Si3TeS2 in No. 156
functional: QSGW with the vertex
vertex-corrected QSGW band gap: 0.11 eV
lowest direct QP bandgap (QSGW incl. vertex correction): 0.12 eV

cadmium silicon diphosphide chalcopyrite
functional: QSGW with the vertex
vertex-corrected QSGW band gap: 2.25 eV
lowest direct QP bandgap (QSGW incl. vertex correction): 2.25 eV
lab value: band gap = 2.2 eV, smallest direct gap = 2.71 eV (300 K, reflectance spectra)

In2GeTe in No. 122
functional: QSGW with the vertex
vertex-corrected QSGW band gap: 0.57 eV
lowest direct QP bandgap (QSGW incl. vertex correction): 0.57 eV

SnMg2GeN4 in No. 31
functional: QSGW with the vertex
vertex-corrected QSGW band gap: 3.60 eV
lowest direct QP bandgap (QSGW incl. vertex correction): 3.60 eV

AlZn2LiSe4 in No. 121
functional: QSGW with the vertex
vertex-corrected QSGW band gap: 3.79 eV
lowest direct QP bandgap (QSGW incl. vertex correction): 3.79 eV

ZnMg2S3 in No. 9
functional: QSGW with the vertex
vertex-corrected QSGW band gap: 5.10 eV
lowest direct QP bandgap (QSGW incl. vertex correction): 5.10 eV

Mg4Sb2Te in I-42d
functional: QSGW with the vertex
vertex-corrected QSGW band gap: 0.73 eV
lowest direct QP bandgap (QSGW incl. vertex correction): 0.73 eV

orthorhombic strontium zirconium oxide in No. 62
functional: QSGW with the vertex
vertex-corrected QSGW band gap: 6.82 eV
lowest direct QP bandgap (QSGW incl. vertex correction): 6.87 eV